formula	space group	case	measured	method	remark	result
AcNbO4	I41/a	-	-	an optimally tuned hybrid with spin-orbit coupling	-	calculated band gap 6.73 eV
(001)-oriented PdSr$_4$Ba$_{11}$O$_{16}$ surface	I4/mmm, tetragonal	-	-	PBEsol	may be polar	surface energy 0.44 J/m²
(101)-oriented CoZrPa surface	Fddd, orthorhombic	spin-paired calculation	-	r2SCAN	-	work function 3.69 eV
(110)-oriented Ir$_5$NiSc$_2$B$_2$ surface	P4/mbm, tetragonal	-	-	r2SCAN	-	adsorption energy of F by r2SCAN -2.88 eV
(101)-oriented TiGeO$_4$ surface	P-42$_1$m, tetragonal	-	-	r²SCAN+rVV10	-	surface energy 1.27 J/m²
CoTi4S8	C2/m	(20-1) surface	-	r2SCAN	-	work function 4.79 eV
Tl2BaSe2	R-3m	-	-	r²SCAN+rVV10	-	bulk modulus 28 GPa
Co$_4$MnNb	F-43m, cubic	-	-	r2SCAN	-	largest atomic moment 3.64 μB; magnetisation 1.46 T; size of the spin polarisation at Fermi level 34 %; lead of parallel spins over the best other order 76 meV per magnetic atom
Zn$_{18}$Mg$_{17}$CaSe$_{18}$S$_{18}$	P3m1, trigonal	-	-	r²SCANh	-	formation energy -1.29 eV per atom
CdNi$_2$La$_2$	Cmmm, orthorhombic	-	-	r²SCAN+rVV10	-	elongation of the equilibrium shape 1.1; flatness of the equilibrium shape 1.081; share of the equilibrium shape on its main form of face 30 %; mean surface energy of the equilibrium shape 1.10 J/m²; formation energy of a 5 nm particle -0.135 eV per atom; sphericity of the equilibrium shape 0.94
NaGaTe₂	I4̄2d, no. 122	-	-	r2SCAN	-	electronic permittivity by r2SCAN 6.15
Ga2AlTe3	C2/m	-	-	r2SCAN	-	density 4.66 g/cm³; energy above competing phases -1 meV/atom; cohesive energy 3.14 eV/atom
10H-SiC	P3m1	(11-20) surface	SiC (cubic, F-43m): ionisation energy = 7 eV (photoemission threshold)	r²SCAN+rVV10	-	ionization potential 5.62 eV
In$_7$Ni$_3$	Im-3m, cubic	-	-	r2SCAN	-	volume 19.4 Å³ per atom
Mg$_7$PbSb$_8$F$_{40}$	P1, triclinic	-	-	r2SCAN	-	bulk modulus 44 GPa
(001)-oriented InIrBa$_3$ surface	Pnma, orthorhombic	-	-	the study of adsorption in HSE06+D4 (starting from r²SCAN's structures)	-	adsorption energy of C by HSE06+D4 2.40 eV; adsorption energy of O by HSE06+D4 -1.25 eV; adsorption energy of C less that of O by HSE06+D4 3.654 eV
Al$_2$CaSe$_2$S$_2$	Cccm, orthorhombic	-	-	the study of doping limits (r²SCAN+rVV10, against HSE06's band edges)	-	n-type doping limit below the conduction-band bottom 1.29 eV; p-type doping limit above the valence-band top 0.52 eV
Zr$_{16}$ScBi$_{15}$O$_{56}$	R-3m, rhombohedral	-	-	r2SCAN	-	volume 14.2 Å³ per atom
Mn13Fe3	Amm2	(211) surface	-	r2SCAN	-	surface energy 1.94 J/m²
Sc$_6$As$_5$Se	C2/m, monoclinic	-	-	r²SCAN+rVV10	-	formation energy -1.69 eV per atom
RuNbB	Pmma, orthorhombic	-	band gap = 0 eV (a metal, no gap)	r²SCAN+rVV10	-	calculated band gap 0.00 eV
Ga$_2$InAs$_3$	Cc, monoclinic	zinc-on-gallium substitution	-	a hydrogen-like model (on r²SCAN+rVV10's band mass)	a hydrogen-like estimate	defect's deepest level, from the nearer band edge 0.02 eV; Zn's acceptor level above the valence-band top 0.02 eV
Rb$_2$SiAs$_2$	Ibam, orthorhombic	-	-	r²SCAN+rVV10	-	calculated band gap 1.32 eV
Au2SnO3	P212121	-	-	r2SCAN	-	formation energy -0.60 eV per atom